crystal & symmetry & case & functional & remark & result & experiment \\
\hline
monoclinic HfTi$_{2}$C$_{3}$ & C2/m, #12 & - & PET-MAD-S 1.6 (machine-learned potential) & - & shear modulus (VRH average) 176.1 GPa; E$_{Hill}$ 419.3 GPa & - \\
Li2MnF6 & P42/mnm & - & PBEsol & - & average volume per atom 10.2 A^3/atom & Li2MnF6 (P-3m1): volume = 10.44 Å³/atom (diffraction) \\
Fe$_{2}$BiTiO$_{6}$ & R3 & - & MACE-MPA-0 (machine-learned potential) & - & shear modulus (VRH average) 32.43 GPa; E$_{Hill}$ 89.46 GPa; elastic stiffness coefficient c$_{11}$ 200.9 GPa; elastic stiffness coefficient c$_{12}$ 105.0 GPa; elastic stiffness coefficient c$_{13}$ 88.05 GPa; elastic stiffness coefficient c$_{33}$ 160.1 GPa & - \\
hexagonal Mo$_{4}$AlC$_{3}$ & P6$_{3}$/mmc, #194 & - & PBEsol & - & average volume per atom 11.9 A^3/atom & - \\
monoclinic vanadium(II) chloride (VCl$_{2}$) & C2/m, #12 & shear strain of +1.5% between the [010] and [001] directions & PBE+D3(BJ) & - & mean NN distance 2.447 Å; shortest Cl–X distance (X in the first shell) 2.447 Å; longest center-to-vertex distance in the Cl coordination polyhedron 2.459 Å & - \\
HfTiS2Se2 & - & sheet & HSE06 & - & computed band gap E$_{g}$ 0.90 eV & - \\
LiFeS2 & C2/m & +3% biaxial strain in the (001) plane & PW91 & - & max. atomic spin moment m$_{s}$ 0.900 μB & - \\
monoclinic PtTi$_{3}$GeSi$_{3}$ & Pm, #6 & - & PET-OMat-S (machine-learned potential) & - & shear modulus (VRH average) 49.89 GPa; E$_{Hill}$ 131.9 GPa & - \\
Sn3Ge5S3Se5 & - & sheet & r2SCAN+rVV10 & - & average electron effective mass 0.33 m_0 & - \\
orthorhombic Pb$_{11}$Bi & Pmm2, #25 & +1.6% strain along [001], no Poisson relaxation & PBEsol & doubtful: the k-mesh, or the interpolation on it, may be too coarse & elastic strain energy 1.872 meV/atom; σ (uniaxial, tension positive) 1.235 GPa & - \\
tungsten dioxide (WO$_{2}$) & - & ultrathin sheet & PBE+U & - & computed lowest direct band-gap energy E$_{dir}$ 1.901 eV & - \\
monoclinic In$_{3}$Ga$_{3}$AsSb$_{5}$ & Cm, #8 & - & PBE & - & volumetric mass density 5.350 g/cc; mean NN distance 2.676 Å; length of lattice vector a 14.87 Å; length of lattice vector b 4.488 Å; c 12.72 Å; conventional unit-cell parameter β 115.2 ° & - \\